DFT results

1. marcasite-type RuAs$_{2}$ (Pnnm, no. 58): r2SCAN meta-GGA computed band gap 0.56 eV; vs measured: band gap 0.69 eV (powder, temperature-dependent resistivity)
2. 4H-Ge (P6$_{3}$/mmc, no. 194), +2.25% shear deformation between [1-100] and [0001]: DFT-LDA energy relative to the unstrained cell 1.617 meV/atom, shear stress 1.050 GPa
3. TiWCu$_{2}$ (P4/mmm, no. 123): PET-OMat-S (machine-learned potential) energy of formation 0.16 eV/atom
4. W$_{3}$Re (P2/m, no. 10), (001)-plane biaxial strain: +2%: DFT (PBEsol) longest distance from W to its first shell of neighbours 2.774 Å, strain normal to the (001) plane -1.634 %
5. LaZrFe4Si4 (C2/m): WC density of states within about 0.2 eV of the Fermi level 0.784 states/eV per atom
6. Mg₃SSeTe (P3m1, no. 156): PW91 volume 28.4 Å³/atom
7. Sn$_{4}$Ge$_{2}$Se$_{3}$Te$_{3}$ (P3m1, no. 156), +4.5% shear deformation between [0001] and [11-20]: HSEsol (remark: doubtful: the gap is so narrow that the bands may be crossed or inverted) computed smallest direct gap 0.160 eV
8. Co$_{2}$NiSi$_{6}$ (P-3m1, no. 164), ε$_{biax}$ = +2.4% in the (11-20) plane, all other strains zero: GFN1-xTB (tight binding) energy relative to the unstrained cell 14.19 meV/atom, mean in-plane stress, positive in tension 6.112 GPa
9. GeSi$_{11}$ (P-4m2, no. 115), (001)-plane biaxial strain: +3.6%: DFT (PBE) strain normal to the (001) plane -2.730 %
10. RhCo (P-6m2), +1% biaxial strain in the (0001) plane: DFT (PBE) density of states within about 0.2 eV of the Fermi level 1.041 states/eV per atom, mean Fermi velocity 3.694 10⁵ m/s, spin polarisation near the Fermi level -29.80 %, largest spin moment on one atom 2.040 μB, energy relative to the unstrained cell 2.955 meV/atom, mean in-plane stress, positive in tension 4.094 GPa
11. InGaAlSb$_{3}$ (P3m1, no. 156): DFT (PBE) volume 32.6 Å³/atom
12. Li$_{2}$TaNbO$_{6}$ (R3, no. 146), +2.25% shear deformation between [11-20] and [0001]: DFT (PBEsol) energy relative to the unstrained cell 1.291 meV/atom, shear stress 1.766 GPa
13. Co$_{3}$Pt$_{2}$Si$_{10}$ (I4/mmm, no. 139), (100)-plane biaxial strain: -0.5%: DFT (PBEsol) density of states within about 0.4 eV of the Fermi level 0.234 states/eV per atom, energy relative to the unstrained cell 0.663 meV/atom, mean in-plane stress, positive in tension -1.498 GPa
14. Ga$_{4}$AlN$_{5}$ (I-4m2, no. 119), ε$_{biax}$ = +1.5% in the (100) plane, all other strains zero: DFT (PBE) mean distance to the nearest neighbour 1.967 Å, shortest distance from N to its first shell of neighbours 1.926 Å, longest distance from N to its first shell of neighbours 1.998 Å
15. LiLa2FeO6 (R-3): CHGNet 0.3.0 (machine-learned potential) volume 11.8 Å³/atom
16. Hf$_{2}$ZrSiO$_{8}$ (Amm2, no. 38): HSE06@PBE computed band gap 5.43 eV
17. AgI (F-43m), started as I-4m2: DFT (PBEsol) energy relative to the wurtzite structure -0.07 meV/atom
18. MgS (P6$_{3}$mc, no. 186), at 1.5 gigapascals: DFT (PBE) volume 23.0 Å³/atom; vs measured: MgS (Fm-3m) at ambient pressure: volume 17.61 Å³/atom (diffraction)
19. TiMoN$_{2}$ (P-3m1, no. 164): LDA (VWN) density of states within about 0.2 eV of the Fermi level 0.288 states/eV per atom, mean Fermi velocity 3.485 10⁵ m/s
20. 1T-PtSe$_{2}$ (P-3m1, no. 164), (0001)-plane biaxial strain: +1%: r2SCAN meta-GGA computed band gap 0.00 eV; vs measured: PtSe2 (1T, P-3m1): band gap 0.62 eV (film, bilayer, scanning tunneling spectroscopy)
21. ZrO$_{2}$ (Pbcn, no. 60): PBE0@PBE computed smallest direct gap 6.554 eV; vs measured: ZrO2 (monoclinic, P21/c): smallest direct gap 5.3 eV (electron energy loss spectroscopy)
22. CuVOF$_{4}$ (P2$_{1}$/c, no. 14): PBE+U lattice constant a 5.423 Å, lattice constant b 4.885 Å, lattice constant c 13.51 Å, β of the conventional cell 101.6 °
23. Pt$_{2}$Ag$_{2}$AlAs (P4mm, no. 99), (100)-plane biaxial strain: +0.5%: DFT (PBEsol) lattice constant c 6.407 Å, density 11.60 g/cm³, mean distance to the nearest neighbour 2.552 Å, shortest distance from Pt to its first shell of neighbours 2.527 Å, longest distance from Pt to its first shell of neighbours 3.055 Å, strain normal to the (100) plane -0.763 %
24. HfSiC$_{2}$ (P3m1, no. 156): DFT (PBE) volume 13.2 Å³/atom